LDA run on Cd2ZnI6 (P-3m1) finished: average electron effective mass = 0.38 mₑ
PBE run on Ta3Ge2Si4 (C2), -2% uniaxial strain along [100] finished: cell parameter a = 4.777 Å, b lattice parameter = 8.479 Å, unit cell dimension c = 6.683 Å, calculated density = 9.820 g/cm3, average nearest-neighbour interatomic distance = 2.598 Å, min. Ta–1NN distance = 2.618 Å
PBE+U run on Hf2ZrGeO8 (Pmm2) finished: theoretical energy band gap = 1.2 eV
MACE-MPA-0 (machine-learned potential) run on L12 NbRu3 (Pm-3m) finished: isotropic shear modulus μ (Hill approximation) = 98.32 GPa, E_Hill = 260.5 GPa, elastic modulus C11 = 343.3 GPa, elastic modulus C12 = 200.2 GPa, elastic modulus C44 = 121.7 GPa, Poisson's ratio (Hill) = 0.325
PBEsol run on Sb2S2Te (I4_1md) finished: average nearest-neighbour interatomic distance = 2.582 Å, cell parameter a = 6.667 Å, unit cell dimension c = 13.16 Å, mean distance d_avg of the 4 nearest atoms from the Sb site = 2.745 Å
r2SCAN run on Ba3SrTa2O9 (P63/mmc) finished: volume = 17 A^3/atom; vs measured: volume 16.34 Å³/atom (diffraction)
GW (G₀W₀@PBE) run on zincite (ZnO), -3% isotropic strain within the (0001) plane finished: theoretical lowest direct band-gap energy E_dir = 1.921 eV; vs measured: unstrained ZnO (P63mc): band gap 3.3 eV (298 K)
PBEsol run on ordered InP0.5As0.5 (P-4m2) finished: bulk elastic modulus = 60 GPa
r2SCAN run on ordered Hf0.5Zr0.5 (P-3m1) finished: theoretical energy band gap = 0.0 eV
PBE run on LaYAl2O6 (I-42m), +3% biaxial strain in the (001) plane, other dimensions held (remark: doubtful) finished: hole effective mass (harmonic mean over directions) = 2.381 mₑ
HSE06@PBE run on calcite-type GaBO3 (R-3c), +2.4% biaxial strain in the (0001) plane finished: theoretical lowest direct band-gap energy E_dir = 5.542 eV
PW91 run on Fe5Co3Pt2 (P4/mmm), -3% biaxial strain in (001), no Poisson relaxation finished: DOS near EF (about ±0.2 eV) = 0.717 states/eV per atom, spin polarisation in the vicinity of the Fermi level = -53.29 %, maximum site-projected spin moment = 2.888 μ_B
PBE run on ordered CaZr0.5Ti0.5O3 (Pmm2) (remark: without LO-TO splitting) finished: ω_max(Γ) = 745 1/cm
PBEsol run on NaI (Fm-3m) finished: mean electronic dielectric constant ε∞ = 3.484, orientationally averaged refractive index in the long-wavelength limit = 1.867, birefringence (ne − no) = 0.000; vs measured: electronic permittivity 2.96 (squared refractive index extrapolated from visible to infinite wavelength), refractive index 1.774 (powder, at 589 nm, grain immersion in white light)
PBE+D3 run on KBe2BO3F2 (R-3c) finished: ΔE (vs. R32 phase) = 0.010 meV atom⁻¹
MACE-MPA-0 (machine-learned potential) run on MgZn2-type Be2Cr, -2.4% isotropic strain within the (10-10) plane finished: E(ε) − E(0) = 11.01 meV atom⁻¹, mean in-plane stress (negative in compression) = -8.446 GPa
PBE run on Mo4Te3 (R-3m), +0.8% biaxial strain in the (0001) plane finished: cell parameter a = 3.334 Å, unit cell dimension c = 44.35 Å, calculated density = 8.946 g/cm3, average nearest-neighbour interatomic distance = 2.671 Å, min. Te–1NN distance = 2.717 Å, longest Te–X distance (X = first-shell neighbor) = 3.334 Å
LDA run on Pt4Au3 (R3m), +3% uniaxial strain along [0001] finished: mean transverse strain ε_trans = -0.958 %
PW91 run on PTeAsSe2, two-dimensional crystal (remark: doubtful: the k-points may have missed a band edge, or a crossing of bands) finished: E_vac − E_VBM = 4.5 eV
HSE06@PBE run on 2H-SiC (P63mc), -2% uniaxial strain along [1-100] finished: theoretical lowest direct band-gap energy E_dir = 5.045 eV; vs measured: unstrained SiC (3C, F-43m): smallest direct gap 6.0 eV (298 K)
PBE run on VFe6Co5 (Cmmm), +2.25% shear strain between [100] and [010] (remark: doubtful) finished: DOS near EF (about ±0.4 eV) = 0.790 states/eV per atom, spin polarisation in the vicinity of the Fermi level = -43.69 %, maximum site-projected spin moment = 2.793 μ_B, E(ε) − E(0) = 2.170 meV atom⁻¹, τ_shear = 2.707 GPa
PBEsol run on o-HfO2 (Pca2_1) finished: hole effective mass (harmonic mean over directions) = 1.909 mₑ
HSE06@PBE run on Ga5AlP6 (P3m1) finished: theoretical energy band gap = 2.1 eV
PBE run on Ba2YNbO6 (Fm-3m), -0.75% biaxial strain in the (001) plane (remark: doubtful) finished: hole effective mass (harmonic mean over directions) = 1.390 mₑ
PBE run on PtCdPb (P4/nmm) finished: DOS near EF (about ±0.4 eV) = 0.466 states/eV per atom
HSE06@PBE run on ordered Hf0.5Zr0.5O2 (Pmmn) finished: theoretical lowest direct band-gap energy E_dir = 6.236 eV
r2SCAN run on Mg2CdZn3O6 (Pmmm), -1.6% biaxial strain in the (001) plane finished: volume = 10 A^3/atom
PBEsol run on Cs2TlGaCl6 (Fm-3m) finished: calculated density = 4.099 g/cm3, average nearest-neighbour interatomic distance = 2.720 Å, cell parameter a = 10.68 Å, mean distance d_avg of the 6 nearest atoms from the Tl site = 2.962 Å
SCAN run on WRu3 (Pmmm) finished: volume = 14 A^3/atom
PBE run on YGaAlN3 (Cm), uniaxial strain ∥ [100]: +3% finished: average electron effective mass = 0.68 mₑ
HSE06@PBE run on In5GaP6 (Pm), under uniaxial strain of -4.5% in the [010] direction, other dimensions fixed finished: theoretical lowest direct band-gap energy E_dir = 1.524 eV
PBEsol run on K4HgP2 (R-3m) finished: volume = 35 A^3/atom; vs measured: volume 35.78 Å³/atom (diffraction)